Computed values

Q: What does MACE-MPA-0+D3(BJ) (machine-learned potential) give for hexagonal barium iodide?
A: The V/N is 41 Å^3/atom.
Experiment gives BaI2 (Pnma) a volume of 42.18 Å³/atom (diffraction).

Q: What does PBE give for alpha-quartz silica?
A: The calculated bandgap energy is 5.7 eV.
Measurements on it find a band gap of 9.0 eV (quartz, approximate).

Q: What does r²SCAN+rVV10 give for Bi2Pd in I4/mmm?
A: The lowest optical-branch frequency at the BZ center (negative for an imaginary mode) is 38.09 cm-1.

Q: What does r2SCAN give for SnOS in P4/nmm?
A: The V/N is 16 Å^3/atom.

Q: What does LDA give for Pb2HfSnO6 in P4/m (remark: doubtful: it includes the strain energy of another functional's geometry)?
A: The E_form is -2.4 eV atom⁻¹.

Q: What does Stillinger-Weber (force field) give for 8H-zinc sulphide in P63mc?
A: The V/N is 20 Å^3/atom.
As measured, it has a volume of 19.71 Å³/atom (8-layer polytype, diffraction).

Q: What does r2SCAN give for Au3CuSn4 in P2/m (-2.4% biaxial strain in the (010) plane, other dimensions held) (remark: doubtful)?
A: The strain energy is 17.35 meV per atom.

Q: What does PBEsol give for β-magnesium silicide?
A: The density is 2.016 g/cm^3, the mean nearest-neighbor separation is 2.738 Å, the unit cell dimension a is 6.322 Å and the ⟨d⟩ from the Si site to its 8 NNs is 2.738 Å.
In the lab, it shows a density of 1.94 g/cm³ (300 K) and a = 6.338 Å (antifluorite, 298 K).